{"formula": "LiRhSi2", "sg": "P4/nmm, No. 129", "xc": "SevenNet-l3i5 (machine-learned potential)", "remark": "doubtful: the cell is unstable against strain in DFT", "C11 [GPa]": 83.16, "C12 [GPa]": 106.0, "C13 [GPa]": 90.88, "C33 [GPa]": 244.2, "C44 [GPa]": 28.55}
{"formula": "WTi2S6", "sg": "C2/m", "xc": "rev-vdW-DF2", "average volume per atom [Å3/atom]": 18.8}
{"formula": "FePt8", "sg": "I4/mmm, No. 139", "xc": "SOGGA", "ΔE_f [eV per atom]": -0.11}
{"formula": "Rh2Pt5", "sg": "C2/m, No. 12", "case": "+1% strain applied along the [100] axis", "xc": "MS-PBEl", "DOS within ~0.2 eV of E_F [states/eV per atom]": 1.773}
{"formula": "Mg3Zn3SeTe5", "sg": "P3m1, No. 156", "xc": "r2SCAN", "ΔE_f [eV per atom]": -0.81}
{"formula": "SrAgAs", "sg": "Immm", "measured": "SrAgAs (P63/mmc): Debye temperature = 220 K (single crystal, calorimetric, low-temperature Cp/T fit with T^3 and T^5 terms)", "xc": "PBEsol", "Θ_D (elastic) [K]": 255.7}
{"formula": "HfPdNiAl", "sg": "P-6m2, No. 187", "xc": "r2SCAN", "average volume per atom [Å3/atom]": 15.5}
{"formula": "Th3P4-type Sm3S4", "xc": "r2SCAN", "net spin moment [Bohr magnetons per atom]": 2.29}